As measured, LaCoO3 (Pm-3m) has a volume of 11.15 Å³/atom (diffraction). Calculations on rhombohedral LaCoO3 with r2SCAN+U yield an average volume per atom of 11.6 A^3/atom.